Band gap: theory against experiment

NbS2 (P63/mmc). Calculations give 0.00 eV with PBE+D3(BJ), 0.00 eV with PBE, 0.00 eV with PBEsol, 0.00 eV with r2SCAN+rVV10 and 0.00 eV with LDA. In the lab it is 0 eV (2H, a metal, no gap).

Sr2InTaO6 (P21/c). Calculations give 3.96 eV with LDA, 4.79 eV with r2SCAN, 6.46 eV with GW (G0W0 from r2SCAN), 3.94 eV with PBE and 5.88 eV with HSE06. Measurements give 3.84 eV (powder, diffuse reflectance).

C15 ZrV2 (Fd-3m). Calculations give 0.00 eV with LDA, 0.00 eV with PBEsol, 0.00 eV with r2SCAN, 0.00 eV with PBE and 0.00 eV with HSE06. In the lab it is 0 eV (a metal, no gap).

YbB12 (Fm-3m). Calculations give 0.00 eV with HSE06, 0.00 eV with r2SCAN+rVV10, 0.00 eV with r2SCAN, 0.00 eV with LDA and 0.00 eV with PBEsol. In the lab it is 0.01 eV (face-centered cubic, single crystal, four-probe dc resistance), 0.01 eV (cubic UB12-type, high-resolution photoemission spectroscopy), 0.01 eV (cubic, NaCl-type arrangement of Yb and B12 cubo-octahedra, single crystal, dc resistivity) and 0.01 eV (cubic dodecaboride, single crystal, Arrhenius fit of electrical resistivity).